According to LDA, tetragonal H4NI has a calculated smallest direct gap of 3.990 eV.
According to HSE06, SrSb2Sc2O7 (R32, no. 155) has a calculated smallest direct gap of 4.929 eV.
According to PBEsol, Al3Ga2PAs4 (Imm2, no. 44) has a calculated smallest direct gap of 1.338 eV.
At the HSE06 level, InGa4P3As2 (Imm2, no. 44) shows a calculated smallest direct gap of 1.729 eV.
According to r2SCAN+D3(BJ)-ATM, K2ScSbTe3S (Pm) (+2.4% uniaxial strain along [001], other dimensions held) has a calculated smallest direct gap of 1.705 eV.
At the mBJ level, RbSnAs (R3m, no. 160) shows a calculated smallest direct gap of 1.043 eV.
According to r²SCAN, tetragonal lead titanium oxide (P4mm, no. 99) (+4.5% equibiaxial strain in (110)) has a calculated smallest direct gap of 2.925 eV.
At the DD-RSH-CAM level, Sr2MgTeO6 (C2/m, no. 12) shows a calculated smallest direct gap of 6.378 eV.
At the r2SCANh level, CaCu2SiTe4 (I-42m, no. 121) shows a calculated smallest direct gap of 2.257 eV.
According to LDA, In3AlN4 (Pm) has a calculated smallest direct gap of 0.381 eV.
According to PBEsol, Mg2CdZn2Se5 (I-4m2) has a calculated smallest direct gap of 1.479 eV.
According to HSE06, AgCd2InS4 (I-42m, no. 121) (-1.5% equibiaxial strain in (001)) has a calculated smallest direct gap of 1.817 eV, an energy relative to the unstrained cell of 1.772 meV/atom and a mean in-plane stress, positive in tension of -0.759 GPa.
According to r2SCANh, wurtzite SiGe (P63mc) (at 2 GPa) has a calculated smallest direct gap of 1.348 eV.
According to r2SCAN+D4, BaAlGaB2O7 (R3, no. 146) has a calculated smallest direct gap of 5.039 eV.
At the HSE06 level, InGa2P3 (Cmc2_1, no. 36) (under biaxial strain of +2.4% in the (100) plane, other dimensions fixed) shows a calculated smallest direct gap of 1.675 eV.
At the r²SCAN level, ZnSnCl6 (R-3, no. 148) shows a calculated smallest direct gap of 2.373 eV.
According to HSE06+D3(BJ), diindium pentatelluride (C2/m, no. 12) has a calculated smallest direct gap of 1.480 eV, a hole mass (harmonic mean over directions) of 0.234 m_e, a shear modulus (Hill average) of 17.76 GPa, a Young's modulus (Hill average) of 43.72 GPa and a Poisson's ratio (Hill average) of 0.231.
According to PBE0, SrCaAuBi (F-43m, no. 216) has a calculated smallest direct gap of 0.895 eV.
At the vdW-DF3-opt2 level, SrAg2Te2 (P-3m1, no. 164) shows a calculated smallest direct gap of 0.835 eV.
According to r2SCAN+D3(BJ), Sr3Sc2Ag2O5Se2 (I4/mmm, no. 139) has a calculated smallest direct gap of 1.825 eV. Measurements on Sr3Sc2Ag2O5Se2 (I4/mmm) find a band gap of 2.4 eV (polycrystal, 295 K, diffuse reflectance).
At the HSE06 level, AgCuGa2Se4 (I-42m, no. 121) shows a calculated smallest direct gap of 0.854 eV and a hole mass (harmonic mean over directions) of 0.262 m_e.
At the HSE03+SOC level, ZrSe3 (P21/m) (+3% biaxial strain in the (001) plane) shows a calculated smallest direct gap of 1.362 eV.
According to PBEsol+D3, LiRb2TeF (P4/mmm, no. 123) has a calculated smallest direct gap of 0.838 eV.
According to M05, Al6PAs2Sb3 (P3m1, no. 156) has a calculated smallest direct gap of 1.578 eV.
According to PBEsol, Sn2Pb3Se2Te3 (R3m) (-0.8% uniaxial strain along [1-100]) (remark: doubtful: the gap is so narrow that the bands may be crossed or inverted) has a calculated smallest direct gap of 0.115 eV.
According to HSEsol, RbK2P (Fm-3m, no. 225) has a calculated smallest direct gap of 1.607 eV.
At the M11 level, ordered In0.25Al0.75As (Amm2, no. 38) (in the unit cell of InAl3P4) shows a calculated smallest direct gap of 5.903 eV.
At the HSE06 level, BaCaSbF (P4/nmm, no. 129) shows a calculated smallest direct gap of 1.923 eV.
According to HSE06, ZnGa2SnAs4 (I-42m, no. 121) has a calculated smallest direct gap of 0.976 eV.
At the B3LYP+SOC level, Ge5Si3 (Cm) (+1% biaxial strain in the (010) plane) shows a calculated smallest direct gap of 1.338 eV, an energy relative to the unstrained cell of 2.444 meV/atom and a mean in-plane stress, positive in tension of 1.704 GPa.
According to DD-RSH-CAM, AgAlS2 (R-3m) has a calculated smallest direct gap of 3.292 eV. As measured, AgAlS2 (chalcopyrite, I-42d) has a band gap of 3.13 eV.
At the HSE06 level, LaCoPoO6 (P312, no. 149) (+4.5% equibiaxial strain in (0001)) shows a calculated smallest direct gap of 2.748 eV.